Simulation summary

## orthorhombic Cd1 Hg1 O2 (Pmma)
r2SCAN+rVV10 results
incompressibility: 116 GPa

## orthorhombic B1 Ba1 O4 Y1 (Pnma)
r²SCAN results
atomic volume: 15 Å³ per atom

## Ti3W5Co2 (P4/mmm)
r²SCAN results
atomic volume: 15 Å³ per atom

## Ta3O4N (P321)
r²SCAN results
enthalpy of formation: -2.5 eV atom⁻¹

## AgHg2GaTe4 (I-42m)
r2SCAN+rVV10 results
G: 15 GPa
E-modulus: 41 GPa

## MnFeRu2 (Ama2)
PBEsol results
largest site-resolved magnetic moment: 1.43 μ_B
spontaneous magnetization: 0.01 T
magnitude of the spin polarisation P at the Fermi energy: 10 %

## cubic tellurium (Pm-3m)
r2SCAN+D4 results
atomic volume: 32 Å³ per atom
experiment: Te (P3221): volume 33.77 Å³/atom (diffraction)

## BiPtAlSe4 (I4/mcm)
r2SCAN+rVV10 results
enthalpy of formation: -0.5 eV atom⁻¹

## Ba4MnFeNbSbO12 (P42mc)
HSE06 results
HSE06 mean altermagnetic band splitting: 0.043 eV

## orthorhombic Al1 Cd1 Sb1 Se1 (Pca2<sub>1</sub>)
r2SCAN+rVV10 results
enthalpy of formation: -0.5 eV atom⁻¹

## tetragonal Mn2 Si1 Ti1 (I4/mmm)
r²SCAN results
calculated E<sub>gap</sub>: 0.0 eV

## Tm2S3 (C2/m)
r²SCAN results
G: 25 GPa
E-modulus: 68 GPa

## NiInGe (F-43m)
r²SCAN results
atomic volume: 17 Å³ per atom

## orthorhombic Ba2 O24 Re3 Sr6 Ti5 (Cmm2)
r2SCAN+U results
remark: the magnetic order is undecided
largest site-resolved magnetic moment: 1.18 μ_B
spontaneous magnetization: 0.07 T
magnitude of the spin polarisation P at the Fermi energy: 22 %
lowest energy among non-FM spin configurations, referenced to FM: -126 meV per magnetic atom

## hexagonal Li2 Mo3 N6 V1 (P6<sub>3</sub>/mcm), double counting: following, bands: pbesol, kelvin: 600
PBEsol+DMFT at 600 K results
magnetic-ion contribution to the states at the poorer edge of the DMFT gap (0 if there is no gap or a wide band sets it): 0.00 %

## monoclinic Mo4 N8 Nb1 Zr3(011) surface (Pm)
r²SCAN results
specific surface energy: 2.0 J/m^2

## monoclinic C1 F7 Y1 (P2<sub>1</sub>)
r2SCAN+rVV10 results
atomic volume: 13 Å³ per atom

## orthorhombic Hg2 Po1 Te1 (Pbam)
r2SCAN with spin-orbit coupling results
signed inversion gap at the r2SCAN level (positive if normal, negative if inverted): 0.20 eV

## cubic F12 Li6 Mn4 Te1 (I-43m)
r2SCAN+U results
largest site-resolved magnetic moment: 4.06 μ_B
spontaneous magnetization: 0.00 T
lowest energy among non-FM spin configurations, referenced to FM: -4 meV per magnetic atom

## tetragonal B3 Mo5(001) surface (I4/mcm), same facet, different termination
r²SCAN results
specific surface energy: 3.1 J/m^2

## orthorhombic magnesium thioaluminate (Pna2<sub>1</sub>)
r²SCAN results
incompressibility: 39 GPa

## hexagonal Ge3 Mn5 (P6<sub>3</sub>/mcm)
r²SCAN results
largest site-resolved magnetic moment: 3.45 μ_B
spontaneous magnetization: 1.60 T
magnitude of the spin polarisation P at the Fermi energy: 8 %
lowest energy among non-FM spin configurations, referenced to FM: 14 meV per magnetic atom
experiment: ordered moment 3.32 μB (for Mn, roughly, the larger of two Mn sites, at 5 K, by neutron diffraction, on a powder), saturation magnetisation 1.343 T (bulk material)

## orthorhombic Ni3 P3 V1 (Pbca)
r2SCAN+rVV10 results
atomic volume: 12 Å³ per atom

## BiIn3Te6 (P21/m)
r2SCAN+rVV10 results
atomic volume: 37 Å³ per atom